formula, symmetry, case, method, remark, volume [Å³ per atom], measured
Cs2KTl3I6, Cm, -, r2SCAN, -, 48.8, -
HfAuAl, P63/mmc, -, optPBE-vdW, -, 18.3, -
TiRhCo2, P4/mmm, -, HISS, -, 11.8, -
Cu4Ra2AsP3, Amm2, -, r2SCAN+rVV10, -, 20.3, -
Al2Cs2As2S, C2/m, at 4 GPa, PBEsol, -, 25.8, -
Cu4KP3, R-3m, -, HSE06, -, 17.6, -
AcCsF4, P4/mmm, +3% uniaxial strain along [001], PBEsol, -, 20.9, -
Cd2ZnBeSeTe3, Amm2, -, HISS+SOC, -, 28.2, -
Bi6WO12, R-3, -, r2SCAN, -, 15.5, -
PbAg2BeTe3Se, P1, -, r2SCAN, -, 29.6, -
AlNi2Pd, P4/mmm, at 5 GPa, EAM (force field), -, 12.9, -
Zn2AgSc, Fm-3m, -, HSE03, -, 16.9, -
Cu3AgRu2, Amm2, at 6 GPa, PET-OMat-S (machine-learned potential), -, 13.3, -
AlAgCo2, P3m1, +2% uniaxial strain along [1-100], SevenNet-l3i5 (machine-learned potential), -, 13.9, -
inverse Heusler CoFe2Ge, -, -, BEEF-vdW, -, 11.7, -
SnZrTiHf, P4mm, -, PET-OMat-S (machine-learned potential), -, 21.0, -
Au3Sc2Ca, P4/mmm, -, r2SCAN+rVV10, -, 20.4, -
cubic magnesium silicide, -, +1.5% biaxial strain in the (110) plane, rSCAN, -, 21.6, unstrained Mg2Si (Fm-3m): volume 21.22 Å³/atom (diffraction)
ZnY5, P4/mmm, -, r2SCAN, -, 29.9, -
InGaAl4P6, P3m1, -, PBEsol, -, 21.2, -
In4AlSb5, I-4m2, -, PET-OMat-S (machine-learned potential), -, 35.2, -
Cu2AgPd3, P-3m1, -, HISS, -, 14.5, -
CoMn, Pmma, at 2 GPa, PBEsol, -, 9.9, -
SrCaPt3Zn, R3m, -, revTPSS, -, 18.8, -
MgCa2Se3, P-3m1, -, SCAN, -, 24.1, -
Rh5Ge3, Cmmm, -, HISS, -, 13.6, -
TlIO3, R3m, -, LDA, -, 16.4, -
Ge5Si3, Pm, -, MACE-MPA-0 (machine-learned potential), -, 22.2, -
InZr3C, Pm-3m, -, HSE03, -, 18.9, -
SrMg2InSn, I4mm, -, PET-OMAD-S (machine-learned potential), -, 27.3, -
Sn2Ca, P-3m1, -, PBEsol, -, 29.4, -
MoW3S5Se3, P3m1, +1.6% uniaxial strain along [11-20], GFN1-xTB (tight binding), doubtful: it relaxed to a cell whose proportions differ from the given one's by over 8%, 18.0, -